Simulation summary

| Formula | Symmetry | System | Theory | Remark | Result | lab value |
|---|---|---|---|---|---|---|
| Ca1 H6 Lu1 Na1 | P-6 | - | DFT (r2SCAN) | - | static dielectric constant 12 | - |
| Ga1 In1 S1 Se1 | R3m | - | SevenNet-0 (machine-learned potential) | without LO-TO splitting | highest optical phonon frequency at Γ 255 1/cm | - |
| Ca1 O5 Pb1 Zr1 | P-1 | - | SevenNet-l3i5 (machine-learned potential) | - | modulus of rigidity (Hill average) 43.65 GPa; VRH-averaged elastic modulus E 116.7 GPa; Γ-point frequency of the computational cell's topmost phonon branch 675.7 1/cm; Hill-averaged Poisson ratio 0.336; vL (polycrystal) 5.464 km/s; transverse acoustic velocity vT in polycrystalline form 2.714 km/s | - |
| boron monophosphide | P42/mnm | - | AFQMC | - | E_coh 5.099 eV/atom | BP (F-43m): cohesive energy 5.14 eV per atom (with the zero-point energy taken out) |
| As2 Cs1 Ta1 | I-42d | - | DFT (r2SCAN) | - | E_form -0.4 eV/atom | - |
| Pb4 S5 Sn1 | C2/m | - | DFT (LDA) | - | mean atomic volume 24 Å3/atom | - |
| 2H-molybdenum(IV) telluride | - | - | rVV10 | without LO-TO splitting | highest optical phonon frequency at Γ 273 1/cm | highest zone-centre phonon 290 cm⁻¹ (micro-Raman) |
| MgZn3S2Te2 | R3m | - | r2SCAN+SOC | - | hole effective mass (harmonic mean over directions) 0.312 m_0 | - |
| L11 PtCu | R-3m | - | N12-SX | - | mean atomic volume 14 Å3/atom | - |
| Co1 Mn1 Se4 Zn2 | P-42m | - | MACE-MPA-0 (machine-learned potential) | doubtful: it relaxed to a cell whose proportions differ from the given one's by over 8% | mean atomic volume 23 Å3/atom | - |
| Hf2 In1 Zr3 | P4/mmm | - | MS-B86bl | - | E_form -0.1 eV/atom | - |
| Ba1 O8 P2 Zr1 | P-3m1 | - | DFT-PBEsol | - | softest optical mode frequency at q = 0 (negative if unstable) -45.46 1/cm | - |
| Ni1 Pt3 | Pm-3m | on the lattice of TaPt3 | DFT (LDA) | - | softest optical mode frequency at q = 0 (negative if unstable) 96.69 1/cm | - |
| Ca1 Ge8 Mg3 | R-3m | - | vdW-DF2 | - | mean atomic volume 24 Å3/atom | - |
| Au1 P2 Si1 | P-4m2 | - | revTPSS | - | E_form 0.0 eV/atom | - |
| Ag3 Cu2 La1 | P6/mmm | - | DFT-PBEsol | - | calculated energy band gap 0.0 eV | - |
| KO3Cl phase II | R3m | - | DFT (r2SCAN) | - | softest optical mode frequency at q = 0 (negative if unstable) 104.4 1/cm | - |
| B4 N3 P1 | Pm | - | DFT-PBEsol | - | hole effective mass (harmonic mean over directions) 0.291 m_0; modulus of rigidity (Hill average) 260.9 GPa; VRH-averaged elastic modulus E 600.4 GPa; Hill-averaged Poisson ratio 0.151; empirically estimated Vickers hardness 39.39 GPa | - |
| Ag2 La1 Te4 Y1 | P21 | - | MACE-MPA-0+D3(BJ) (machine-learned potential) | - | mean atomic volume 30 Å3/atom | - |
| Ge1 Ti1 | P4/mmm | - | HSE12+SOC | doubtful | mean magnitude of the group velocity on the Fermi surface 5.275 10⁵ m/s | - |
| Ga1 Ge1 Mg2 | R3m | - | PET-OMat-S (machine-learned potential) | - | softest optical mode frequency at q = 0 (negative if unstable) 97.97 1/cm | - |
| Al2 Nb1 O8 Ta1 | Imm2 | - | MACE-MPA-0 (machine-learned potential) | - | modulus of rigidity (Hill average) 105.3 GPa; VRH-averaged elastic modulus E 268.8 GPa; Γ-point frequency of the computational cell's topmost phonon branch 826.7 1/cm; mixing energy relative to AlNbO4 and AlTaO4 in the I41md structure -1.287 meV/atom; Hill-averaged Poisson ratio 0.276; vL (polycrystal) 7.587 km/s | - |
| O6 Sn2 Zr1 | P-31m | - | SevenNet-l3i5 (machine-learned potential) | without LO-TO splitting | highest optical phonon frequency at Γ 684 1/cm | - |
| fluorite-type PtIn2 | - | - | hybrid DFT (HSE06) | without LO-TO splitting | highest optical phonon frequency at Γ 137 1/cm | - |